First-principles data

At the r2SCAN level, Al2Mn3PdZr2 (space group P3m1) ((10-10) plane strained biaxially by +1.6%) (remark: doubtful) shows a volume of 17.7 Å³/atom.
According to r2SCAN+D3(BJ), C3H5NO2 (space group P-1) (remark: doubtful) has a hole mass (harmonic mean over directions) of 3.259 m_e.
At the revTPSS level, BiFeTe (space group P21/c) (in the FeSbTe lattice) shows a hole mass (harmonic mean over directions) of 0.443 m_e.
At the r2SCAN+D3(BJ) level, S3SeSi2 (space group P-1) (P-1 chemical order, 50% hetero-pairs) shows an energy of formation of -0.73 eV/atom.
According to N12, TiCoGe (space group Pnma) has a density of states within about 0.4 eV of the Fermi level of 0.800 states/eV per atom.
In the lab, Ti2InN (P63/mmc) shows a density of 6.54 g/cm³ (theoretical density from lattice parameters). According to r2SCAN, Ti2InN (space group R-3m) has a density of 6.500 g/cm³, a mean distance to the nearest neighbour of 2.317 Å, a lattice constant a of 3.067 Å, a lattice constant c of 21.12 Å and a mean distance from the In site to its 12 nearest neighbours of 3.026 Å.
According to RPA@PBEsol, AlCuV (space group I4mm) (remark: doubtful: it includes the strain energy of another functional's geometry) has an energy of formation of -0.15 eV/atom.
At the MACE-MPA-0 (machine-learned potential) level, CeORuSb (space group P4/nmm) shows a shear modulus (Hill average) of 51.73 GPa, a Young's modulus (Hill average) of 132.3 GPa, an elastic constant C11 of 178.5 GPa, an elastic constant C12 of 95.69 GPa, an elastic constant C13 of 78.83 GPa and an elastic constant C33 of 96.52 GPa.
According to r2SCANh, AgCl5Na4 (space group Immm) has a theoretical band gap of 4.08 eV.
In experiments on unstrained C18H10Cl2O2S2 (P-1), the optical gap is 2.08 eV (295 K, optical spectroscopy). According to DD-PBE0, C18H10Cl2O2S2 (space group P-1) (-0.75% uniaxial deformation along [100]) has a theoretical band gap of 2.92 eV.
At the r2SCAN level, LiMn3O8Zn2 (space group C2/c) shows a largest spin moment on one atom of 3.710 μB.
At the optB88-vdW level, S2W3 (space group I4/mmm) shows an energy of formation of -0.15 eV/atom.
According to PBEsol, TlAsP2O6 (space group P21) has a volume of 17.4 Å³/atom.
At the PBEsol level, TaHfW2 (space group Fm-3m) shows a volume of 17.1 Å³/atom.
At the r2SCAN level, MgHgTe2 (space group Pmn21) shows a volume of 34.6 Å³/atom.
At the r2SCAN level, PdS2V (space group P-6m2) shows an elastic constant C13 of 66.65 GPa, an elastic constant C33 of 456.7 GPa, an elastic constant C44 of 31.81 GPa, a Poisson's ratio (Hill average) of 0.296, a longitudinal speed of sound in a polycrystal of 5.769 km/s and a transverse speed of sound in a polycrystal of 3.105 km/s.
At the PBEsol level, O5P2Pb2 (space group Immm) shows an energy of formation of -1.08 eV/atom.
According to PBEsol, Er2CF2 (space group P-3m1) has a largest spin moment on one atom of 2.729 μB.
At the r2SCAN level, Al3B3Ga2P8 (space group P-6m2) shows a density of states within about 0.4 eV of the Fermi level of 0.309 states/eV per atom.
When CoLa2MnO6 (P21/c) is measured, the saturation moment per atom is 0.568 μB (powder, 5 K, vibrating-sample magnetometry at 5 T). According to AM05, CoLa2MnO6 (space group R-3) has a net moment of 0.60 μB/atom.
According to r2SCAN, Hg2Pt2Ga (space group C2/c) has a density of states within about 0.2 eV of the Fermi level of 0.295 states/eV per atom and an energy relative to the Immm structure of 5.17 meV/atom.
At the PBEsol level, rock salt AsGa (space group Fm-3m) shows a density of states within about 0.2 eV of the Fermi level of 0.542 states/eV per atom and a mean Fermi velocity of 9.549 10⁵ m/s.
According to PBEsol, Co6Nb6Ta (space group R-3m) ((10-10) plane strained biaxially by -1.5%) has a volume of 13.6 Å³/atom.
In the lab, CO2 (Pa-3) at ambient pressure shows a volume of 14.82 Å³/atom (150 K, diffraction). According to r2SCAN+D3(BJ), CO2 (space group Cmce) (at 4 GPa) has a volume of 11.4 Å³/atom.